First-principles data

We ran HSE06@PBE on ZrSnSiGeO$_8$ [Pmmm] and found that its calculated band gap is 3.16 eV.
We ran DFT-PBE on Bi$_2$SnGeO$_7$ [Imma] and found that its calculated band gap is 2.60 eV.
We ran DFT-HSE06 on the (112̄0) surface of Ge3 S1 Se1 Te1 [P3m1, no. 156] (d_slab = 9.9 Å) and found that its calculated band gap is 0.93 eV.
When In3Ga3P3Sb2As [Cm] is calculated with optB88-vdW, the calculated band gap is 0.00 eV.
We ran rev-vdW-DF2 on the (10$\bar{1}$0) surface plane of magnesium zinc oxide MgZnO$_2$ [R$\bar{3}$m] (slab thickness = 5.2 Å) and found that its calculated band gap is 0.60 eV. Experimentally, MgZnO2 (alloy, P63mc) has a band gap of 4.5 eV (film).
We ran DFT-r2SCAN on the (11-20) surface of CdNiSe2 [R3m] (8.2 Å film) and found that its calculated band gap is 0.00 eV.
When a sheet of Ti2SnS3Se3 is calculated with rev-vdW-DF2, the calculated band gap is 0.00 eV.
When the potassium scandium tin oxide KScSn$_2$O$_6$ [Pmm2] is calculated with DFT-HSE06, the calculated band gap is 2.99 eV.
When the scandium zirconium gallium germanide ScZrGa$_2$Ge$_2$ [Amm2] is calculated with DFT (LDA), the calculated band gap is 0.00 eV.
When the (100) surface plane of SiC [Ama2] (slab thickness = 4.3 Å) is calculated with DFT-r2SCAN, the calculated band gap is 0.00 eV. When bulk SiC (phase not stated) is measured, the band gap is 2.86 eV (298 K, one of two polymorphs).
When the yttrium scandium niobium oxide YScNb$_2$O$_8$ [P2] is calculated with DFT-PBE, the calculated band gap is 3.41 eV.
When a sheet of BiGaCS [R3m] (2 layers) is calculated with PBE+D4, the calculated band gap is 0.35 eV.
We ran revPBE on the (100) surface plane of Pb$_4$Se$_3$Te [C2/m] (slab thickness = 14.3 Å) (remark: doubtful: the cells may differ in a second way, such as a distortion that only some of them made, so their differences needn't come from the stated change) and found that its calculated band gap is 1.12 eV.
When TeSe5 [C2] is calculated with GLLB-SC, the calculated band gap is 0.63 eV.
We ran rev-vdW-DF2 on Ge2MnTe4 [R3m] and found that its calculated band gap is 0.00 eV.
When the cobalt zinc germanide Co$_2$ZnGe [Fm$\bar{3}$m] is calculated with DFT (LDA), the calculated band gap is 0.00 eV.
We ran PBE+U on cubic ZnSe and found that its calculated band gap is 1.28 eV. Experimentally, ZnSe (F-43m) has a band gap of 2.69 eV.
When Cs$_6$OBr$_4$ [R$\bar{3}$c] is calculated with revPBE+D3(BJ), the calculated band gap is 2.31 eV.
We ran DFT-r2SCAN on Hg$_4$TeS$_3$ [P$\bar{4}$3m] and found that its calculated band gap is 0.00 eV.
We ran PBE0@PBE on the (110) surface plane of θ-Al$_2$O$_3$ [C2/m] (slab thickness = 11.4 Å) and found that its calculated band gap is 5.78 eV. Measurements on bulk Al2O3 (θ, C2/m) find a band gap of 7.4 eV.
We ran DFT (LDA) on intermetallic PdAuPb$_4$ [I422] and found that its calculated band gap is 0.00 eV.
When corundum-type In2O3 [R-3c] is calculated with r²SCAN+D3(BJ), the calculated band gap is 1.53 eV. In experiments on it, the band gap is 3.0 eV (corundum type, approximate).
We ran HSE03 on the (100) surface plane of In$_3$NAs$_2$ [Imm2] (slab thickness = 8.0 Å) and found that its calculated band gap is 1.25 eV.
We ran r²SCAN+rVV10 on a 2D sheet of MoSeTe [Pnma] (1 layer thick) and found that its calculated band gap is 0.00 eV.